Calculated properties

| crystal | symmetry | method | remark | average volume per atom [Å3/atom] | experiment |
|---|---|---|---|---|---|
| orthorhombic PtSi | Pnma, no. 62 | PET-OMAD-S (machine-learned potential) | - | 15 | volume = 14.79 Å³/atom (diffraction) |
| In₂SeS | Pmn2₁, no. 31 | PET-OMat-S (machine-learned potential) | doubtful: it relaxed to a cell whose proportions differ from the given one's by over 8% | 28 | - |
| PdIr | P4/mmm, no. 123 | PBE | - | 15 | - |
| Al₂NiPt | Pmn2₁, no. 31 | PBE | - | 14 | - |
| cuprite-type Ag₂O | - | PBEsol | - | 17 | volume = 17.98 Å³/atom (diffraction) |
| ZnMgO₂ | P3m1, no. 156 | MACE-MPA-0 (machine-learned potential) | - | 12 | - |
| Pb₂W | P6₂22, no. 180 | EAM (force field) | doubtful: it relaxed to a cell whose proportions differ from the given one's by over 8% | 26 | - |
| ZnCdTe₂ | P3m1, no. 156 | SevenNet-l3i5 (machine-learned potential) | - | 33 | - |